Compound & Symmetry & System & Method & Remark & Formation energy [eV/atom] & observed \\
\hline
HfS2 & P63mc & sheet, 1 layer & DFT-LDA & - & -1.7 & - \\
ordered Ge$_{0.5}$Si$_{1.5}$C$_{3}$ & Cm & - & PET-OMAD-S (machine-learned potential) & - & 0.6 & - \\
Mg$_{3}$Zn$_{4}$O$_{7}$ & Cm & - & DFT-LDA & - & -2.2 & - \\
In4P2AsSb & Cm & - & PET-OMAD-S (machine-learned potential) & - & -0.1 & - \\
Cd$_{2}$ZnS$_{2}$Se & Imm2 & - & DFT (PBEsol) & - & -0.6 & - \\
NiPtPdAu & Cm & - & MACE-MPA-0 (machine-learned potential) & - & 0.1 & - \\
ordered LiTa$_{0.5}$Nb$_{0.5}$O$_{3}$ & C2/m & - & DFT (PBEsol) & - & -2.7 & - \\
ordered Hf$_{0.5}$Zr$_{0.5}$N & Pmmn & - & PET-OMAD-S (machine-learned potential) & - & -1.9 & - \\
ordered Hg$_{0.4}$Mg$_{0.2}$Zn$_{0.4}$S$_{0.4}$Te$_{0.6}$ & Pm & - & SevenNet-l3i5+D3(BJ) (machine-learned potential) & - & -0.4 & - \\
ordered ScTa$_{0.5}$Nb$_{0.5}$O$_{4}$ & C2 & - & MACE-MPA-0 (machine-learned potential) & - & -3.2 & - \\
MnP-type platinum silicide & - & - & DFT (PBE) & doubtful: it includes the strain energy of another functional's geometry & -0.6 & formation enthalpy -120 kJ/mol, or -0.62 eV/atom (298.15 K) \\
Co$_{2}$AsI & P$\bar{6}$m2 & - & MACE-MPA-0 (machine-learned potential) & - & 0.1 & - \\